- Ga$_{4}$SnS$_{7}$ (#7): PBEsol theoretical electronic band gap 2.24 eV [experiment: band gap = 3.1 eV]
- VMoO$_{5}$ (vanadyl molybdate) (#85): LAK V/N 13.5 Å^3/atom [experiment: volume = 13.30 Å³/atom (diffraction)]
- Sr3Cu2Sc2O5S2 (I4/mmm): r2SCAN cohesive energy 5.61 eV/atom
- PbBiO2Cl (Cmcm), on the r2SCAN structure: evGW0 theoretical smallest direct gap 3.62 eV [experiment: optical gap = 2.45 eV (at an unstated temperature, by diffuse reflectance, on a powder)]
- β-PbO2 (P42/mnm): vdW-DF-cx formation energy per atom -0.88 eV/atom [experiment: formation enthalpy = -277.4 kJ/mol (plattnerite, 298.15 K)]
- CaMgSi (calcium magnesium silicide) (#62): PBE0 Debye temperature (Θ$_{D}$) 514 K
- tetragonal molybdenum disilicide: PBE0 formation energy per atom -0.57 eV/atom [experiment: formation enthalpy = -132 kJ/mol (298 K, Knudsen effusion)]
- pyrochlore neodymium zirconate: PBE+D3 formation energy per atom -3.49 eV/atom [experiment: formation enthalpy = -4122 kJ/mol (298 K)]
- V$_{6}$O$_{13}$ (hexavanadium tridecaoxide) (#12): r2SCAN+U incompressibility 177 GPa
- PtS (P42/mmc): vdW-DF3-opt2 formation energy per atom -0.44 eV/atom [experiment: formation enthalpy = -19.86 kcal/mol (298 K)]
- PbCuAsS3 (Pmn21): LAK formation energy per atom -0.45 eV/atom
- cubic dysprosium oxide: rVV10 formation energy per atom -3.77 eV/atom [experiment: formation enthalpy = -1865.2 kJ/mol (cubic, 298 K)]
- cubic trivanadium silicide: optB88-vdW formation energy per atom -0.41 eV/atom [experiment: formation enthalpy = -163 kJ/mol (give or take 0.018, at 298.15 K, by fluorine combustion calorimetry)]
- ThSi (thorium monosilicide) (#62): rev-vdW-DF2 lattice constant a 7.947 Å, length of lattice vector b 4.124 Å, c-axis length 5.882 Å [experiment: a = 7.88, b = 4.15, c = 5.89 Å (diffraction, on the paper's own axes)]
- WB$_{4}$ (tungsten tetraboride) (#194): B3LYP lattice constant a 2.970 Å, c-axis length 10.957 Å
- AlSb (aluminum antimonide): PBE0 formation energy per atom -0.31 eV/atom [experiment: formation enthalpy = -50.4 kJ/mol (298 K, tabulated standard enthalpy)]